Computed values

3R β-CuSCN (R3m, #160) was studied in r²SCAN+rVV10, where its calculated minimum direct band gap equals 2.80 eV. In the lab, CuSCN (rhombohedral beta-CuSCN, R3m) shows a smallest direct gap of 3.84 eV (film, UV-vis absorption).

K₂OSeCl₄ (P4mm, #99) was studied in HSE06, where its calculated minimum direct band gap equals 3.95 eV.

BaPtBr6 (F-43m) was studied in HSE06, where its calculated minimum direct band gap equals 1.85 eV.

the barium zirconium tin oxide BaZr₂SnO₆ (R3m, #160) was studied in HSE06, where its calculated minimum direct band gap equals 4.26 eV.

Within HSE06, the rubidium copper rhodium fluoride Rb₂CuRhF₆ (Fm3̄m, #225) is found to have a calculated minimum direct band gap of 1.89 eV.

delafossite AgInO₂ (R3̄m, #166) was studied in HSE06, where its calculated minimum direct band gap equals 2.54 eV, its theoretical density equals 7.14 g/cm^3 and its energy relative to the most stable decomposition products equals -30 meV/atom. As measured, it has a smallest direct gap of 3.0 eV (3-layer polytype, powder, diffuse reflectance).

SbTeI (Pnma, #62) was studied in HSE06, where its calculated minimum direct band gap equals 1.63 eV.

CsBa₂Br₄Cl (I4/mcm, #140) was studied in HSE06, where its calculated minimum direct band gap equals 5.57 eV.

Within HSE06, the sodium lead fluoride NaPbF₃ (R3c, #161) is found to have a calculated minimum direct band gap of 5.77 eV.

Within HSE06, Ba₂B₃S₆Cl (R32, #155) is found to have a calculated minimum direct band gap of 4.08 eV, a theoretical density of 2.56 g/cm^3 and an energy relative to the most stable decomposition products of 22 meV/atom.

α-CdSO₄ was studied in HSE06, where its calculated minimum direct band gap equals 5.57 eV.

Within r2SCAN, Sn₂IF₃ (C222₁, #20) is found to have a calculated minimum direct band gap of 3.01 eV.

Li₂B₅N₅(BH₄)₂ (P1, #1) was studied in HSE06, where its calculated minimum direct band gap equals 5.90 eV.

CsSn2O3F3 (F-43m) was studied in HSE06, where its calculated minimum direct band gap equals 3.96 eV, its theoretical density equals 5.20 g/cm^3 and its energy relative to the most stable decomposition products equals 136 meV/atom.

Cs3Rb(TeO3)2 (P321) was studied in HSE06, where its calculated minimum direct band gap equals 4.81 eV.

the barium copper scandium telluride BaCuScTe₃ (Cmcm, #63) was studied in HSE06, where its calculated minimum direct band gap equals 1.27 eV.

SrPb2As2 (P-3m1) was studied in HSE06, where its calculated minimum direct band gap equals 0.22 eV.

Within HSE06+D3, AgGe₂P₃ (Imm2, #44) is found to have a calculated minimum direct band gap of 0.41 eV, a theoretical density of 4.77 g/cm^3 and an energy relative to the most stable decomposition products of 58 meV/atom.

Within r²SCAN+D4, Se₂S₂Cl₂ (C2/c, #15) is found to have a calculated minimum direct band gap of 2.40 eV.

CaMgSi₂N₄ (I4̄, #82) was studied in HSE06, where its calculated minimum direct band gap equals 5.31 eV.

Within HSE06, the cesium hafnium fluoride Cs₂HfF₆ (Fm3̄m, #225) is found to have a calculated minimum direct band gap of 9.48 eV.

Within HSE06, Cs2LiAlF6 (Fm-3m) is found to have a calculated minimum direct band gap of 9.40 eV.

Within HSE06, PtGeSe (P2₁3, #198) is found to have a calculated minimum direct band gap of 1.56 eV.

Within HSE06, the lithium barium indium arsenide LiBaInAs₂ (Cccm, #66) is found to have a calculated minimum direct band gap of 1.02 eV and a theoretical density of 5.29 g/cm^3.